Calculated properties

According to TASK, MgIn2PbCl6 (space group R3) has a calculated min. direct gap of 4.759 eV.
According to LDA, LaOF (space group F-43m) has a calculated min. direct gap of 4.798 eV.
According to HSE, ScGaAl2N4 (space group Cm) (ε_[001] = -3%, uniaxial) has a calculated min. direct gap of 4.754 eV.
At the GLLB-SC level, TiSn3C4 (space group P3m1) shows a calculated min. direct gap of 2.130 eV.
According to DD-r2SCANH, BaSiTeO6 (space group P-6c2) has a calculated min. direct gap of 7.258 eV.
According to r²SCAN, CsBeAs (space group C2/m) has a calculated min. direct gap of 2.106 eV.
According to HSE, InGa3Al2P6 (space group Cm) has a calculated min. direct gap of 2.332 eV.
According to BLYP, Mg2Zn2S3Te (space group Amm2) (under 4 GPa pressure) has a calculated min. direct gap of 1.197 eV.
According to GGA-PBEsol, NaBiHf2O6 (space group Imm2) (ε_[001] = -1%, uniaxial) has a calculated min. direct gap of 3.245 eV.
According to HSE, CaMgO2 (space group Pmmn) (+2.4% biaxial strain in the (001) plane) has a calculated min. direct gap of 5.571 eV.
At the mBJ level, RbScTe2 (space group R-3m) (ε_[1-100] = +1%, uniaxial) shows a calculated min. direct gap of 1.771 eV.
According to HISS, Al2B2PAs3 (space group Cm) has a calculated min. direct gap of 1.505 eV.
At the HSE06+D3(BJ) level, Zr3S5Se (space group Cm) shows a calculated min. direct gap of 1.428 eV.
At the evGW0@r2SCAN level, AgCNS (space group Pnnm) shows a calculated min. direct gap of 3.997 eV.
According to BEEF-vdW, MgMoO4 (space group P21/c) has a calculated min. direct gap of 4.296 eV. When MgMoO4 (C2/m) is measured, the band gap is 4.97 eV (single crystal, optical absorption edge).
At the r²SCAN level, MoN2 (space group P63/mmc) (ε_[11-20] = +1.2%, uniaxial) shows a calculated min. direct gap of 1.262 eV.
According to HSE12, SrCa2S3 (space group P-3m1) has a calculated min. direct gap of 4.519 eV.
At the rVV10 level, ScZnAlO4 (space group R3m) (+1.2% uniaxial strain along [0001]) shows a calculated min. direct gap of 2.904 eV.
According to r2SCAN+D4, BiSI (space group C2/m) has a calculated min. direct gap of 1.946 eV. Measurements on BiSI (Pnma) find a smallest direct gap of 1.63 eV (room-temperature photoluminescence peak).
At the M06-SX level, Al4SeS3 (space group Cm) shows a calculated min. direct gap of 2.153 eV.
According to LDA, Ca3Al2Te6 (space group R3) (-3% isotropic strain within the (0001) plane) has a calculated min. direct gap of 1.321 eV.
At the GW (G0W0 from PBEsol) level, delafossite CuGaO2 (space group R-3m) ((10-10) in-plane biaxial strain of +1%, no out-of-plane cell relaxation) shows a calculated min. direct gap of 2.922 eV. Experiment gives unstrained CuGaO2 (Pna21) a band gap of 1.47 eV (powder, diffuse reflectance absorption edge).
At the optB88-vdW level, NaCdPO4 (space group I-4) shows a calculated min. direct gap of 3.522 eV.
At the HSE level, KNaSiF6 (space group P312) shows a calculated min. direct gap of 9.154 eV.